First-principles data

Crystal & Symmetry & Theory & Remark & ΔH$_{f}$ [eV atom⁻¹] & lab value \\
\hline
ZnHgMg$_{2}$S$_{4}$ & I$\bar{4}$2m & vdW-DF-cx & doubtful: it includes the strain energy of another functional's geometry & -1.18 & - \\
CrN4RuTi2 & P-6m2, #187 & RPA@r2SCAN & - & -0.61 & - \\
Hf3AlP & Cmcm & PBEsol & - & -0.67 & - \\
Pb$_{4}$Mg$_{3}$S$_{3}$Se$_{4}$ & R3m & LDA & doubtful: it includes the strain energy of another functional's geometry & -0.95 & - \\
Co$_{7}$Fe & Pmmm & r²SCAN & - & -0.03 & - \\
Co2P2U & P4/nmm, #129 & HSE06 & doubtful & -0.98 & - \\
ZrSrO$_{3}$ & Cmcm & r²SCAN & - & -3.64 & ZrSrO3 (Pnma): formation enthalpy -1767.3 kJ/mol, or -3.6634 eV/atom (298 K) \\
Mg2Cd3Se4Te & Imm2 & mBEEF & doubtful: it includes the strain energy of another functional's geometry & -0.92 & - \\
In$_{4}$HgAs$_{4}$Se & R3m & PBEsol & - & -0.20 & - \\
Co$_{2}$Pd$_{3}$RuSi$_{3}$ & Amm2 & LAK & doubtful: it includes the strain energy of another functional's geometry & -0.37 & - \\
In$_{3}$Co$_{3}$Pd$_{2}$ & P$\bar{6}$2m & MACE-MPA-0 (machine-learned potential) & - & 0.05 & - \\
URb$_{2}$F$_{6}$ & P$\bar{6}$2m & PBEsol & - & -3.25 & - \\
GePbC & I$\bar{4}$m2 & PET-OMAD-S (machine-learned potential) & - & 0.89 & - \\
Pt$_{4}$V & C2/m & r²SCAN & - & -0.39 & - \\
Re$_{3}$Ir & Pm$\bar{3}$m & PBEsol & - & -0.10 & - \\
Sn$_{2}$MoS$_{6}$ & P$\bar{3}$1m & vdW-DF & - & -0.64 & - \\
TaGeW$_{2}$Si$_{2}$ & Amm2 & TM & doubtful: it includes the strain energy of another functional's geometry & 0.00 & - \\
CdGePSb & I212121 & r²SCAN & - & -0.03 & - \\
CdGeP$_{2}$ & P$\bar{4}$m2 & BLYP & - & -0.08 & CdGeP2 (I-42d): formation enthalpy -0.252 eV/atom \\
MoSe$_{2}$ & P2$_{1}$/m & rev-vdW-DF2 & - & -0.56 & MoSe2 (P63/mmc): formation enthalpy -234.2 kJ/mol (powder, 298.15 K, fluorine-combustion calorimetry) \\
GeS$_{2}$ & P6$_{3}$/mmc & r2SCAN-L & doubtful: it includes the strain energy of another functional's geometry & 0.10 & GeS2 (phase not stated): formation enthalpy -125.4 kJ/mol (298 K) \\
CrTi$_{8}$ & I4/mmm & r²SCAN & - & 0.14 & - \\
Y3Sc3Ga2N8 & R3m & BEEF-vdW & - & -1.27 & - \\
Zr2Co3Ni & R-3m & BEEF-vdW & - & -0.31 & - \\